Calculated properties

Crystal, Symmetry, Case, Functional, Cell volume per atom [Å3/atom], experiment
KVBr6, F-43m, -, rSCAN, 33.7, -
ordered SrZr₀.₅Ti₀.₅N₂, "P4mm, no. 99", -, PET-MAD-S 1.6 (machine-learned potential), 15.8, -
Ti₃AlC₂, "P6₃/mmc, no. 194", "(112̄0) biaxial strain, ε = -2%", TM, 12.2, -
CdSr₂PtO₅, "Immm, no. 71", -, PBEsol, 14.4, -
NpS, "Fm3̄m, no. 225", "(001) biaxial strain, ε = +1.6%", SevenNet-0 (machine-learned potential), 21.6, -
TaMoSi, P-62m, -, PET-OMat-S (machine-learned potential), 15.4, -
Pd₃Se₄, "C2/m, no. 12", -0.5% strain applied along the [100] axis, r2SCAN, 19.7, -
NbV₅, "Cmmm, no. 65", -, r2SCAN, 14.1, -
ordered SrRhGe₀.₅Si₀.₅, "P4mm, no. 99", -, PBEsol, 23.6, -
Zr₅Se₄, "I4/m, no. 87", -, HSE06, 21.9, -
LaAu4Sn, F-43m, -, revTPSS, 20.9, -
CsCuO, "I4/mmm, no. 139", -, r2SCAN, 24.5, CsCuO (Ama2): volume 25.60 Å³/atom (diffraction)